DFT results

According to r2SCAN+D3, ZrSe₃ (zirconium selenide) in P2₁/m has a calculated band gap of 0.6 eV. Experiment gives it an optical gap of 1.25 eV (ZrSe3 type).
According to r2SCAN0, Eu₃Fe₅O₁₂ (europium iron oxide) in Ia3̄d has an isotropic shear modulus of 82.4 GPa, an isotropic Young's modulus of 213 GPa, an isotropic Poisson's ratio of 0.293, an elastic constant C11 of 287 GPa, an elastic constant C12 of 114 GPa and an elastic constant C13 of 114 GPa. When Eu3Fe5O12 (Ia-3d) is measured, the shear modulus is 74.5 GPa (garnet, 298 K, Hill average of single-crystal stiffnesses), the Young's modulus is 192.6 GPa (garnet, 298 K, Hill average of single-crystal stiffnesses), the Poisson's ratio is 0.293 (garnet, 298 K, Hill average of single-crystal stiffnesses), the C11 is 251 GPa (garnet) and the C12 is 107 GPa (garnet, single crystal, 300 K).
At the revPBE+D3 level, GaTb₄SbS₉ in Aea2 shows a lattice constant a of 13.398 Å, a lattice constant b of 13.673 Å and a lattice constant c of 13.816 Å. As measured, GaTb4SbS9 (Aea2) has a = 13.53, b = 13.85, c = 14.05 Å (293 K, diffraction, on the paper's own axes).
At the GGA-PBE level, Bi2O2Se in I4/mmm shows a lattice constant a of 3.926 Å and a lattice constant c of 12.408 Å. In the lab, Bi2O2Se (I4/mmm) shows a = 3.886, c = 12.207 Å (high-resolution X-ray diffraction).